First-principles data

## NaGeO6I [P312], -3% biaxial strain in the (0001) plane
HSE06 results
calculated Eg^dir: 5.441 eV
energy relative to the unstrained structure: 25.56 meV atom⁻¹
average in-plane stress (tensile positive): -11.15 GPa

## n = 2 Ruddlesden–Popper Sr3Ti2O7, +0.8% biaxial strain in the (001) plane
HSE06 results
calculated Eg^dir: 3.699 eV

## Ag2PbGeCl6 [#146]
HSE06 results
calculated Eg^dir: 4.304 eV

## GaBP2 [#160]
r2SCAN+D3(BJ) results
calculated Eg^dir: 1.542 eV

## scheelite SrWO4, -1.5% uniaxial strain along [110]
r²SCAN results
calculated Eg^dir: 4.948 eV

## Cd4Zn2SeS3Te2 [C2], -4.5% biaxial strain in the (001) plane, other dimensions held
GGA-PBEsol results
calculated Eg^dir: 0.784 eV

## AlBN2 [#160], +1.5% uniaxial strain along [0001], other dimensions held
HSE06 results
calculated Eg^dir: 5.144 eV

## Nb2MoO8 (niobium molybdenum oxide) [#1], +0.8% biaxial strain in the (001) plane
MN12-SX results
calculated Eg^dir: 4.179 eV

## ordered Al0.5Ga0.5N [#166]
HSE06 results
calculated Eg^dir: 4.246 eV

## ordered Mg0.75Cd0.25S [#65]
evGW@r2SCAN results
calculated Eg^dir: 3.402 eV

## Na2SrPbCl6 [R3], on the lattice of Na2SrPbBr6
HSE06 results
calculated Eg^dir: 5.434 eV

## NaHSe [#107]
HSEsol results
calculated Eg^dir: 2.967 eV

## monoclinic Cu2SiS3 [#9], +3.6% shear strain between [010] and [100]
ωB97X results
calculated Eg^dir: 7.477 eV
expt.: unstrained Cu2SiS3 (Cc): band gap 2.56 eV (powder)

## SrGeNb2O8 [#12]
HSE06 results
calculated Eg^dir: 5.788 eV

## β-AgAlO2, -2.4% biaxial strain in the (001) plane
GGA-PBEsol results
calculated Eg^dir: 0.946 eV

## ordered Sc0.5Al0.5N [#141], +1.5% biaxial strain in the (001) plane, other dimensions held
PBE0 results
calculated Eg^dir: 2.863 eV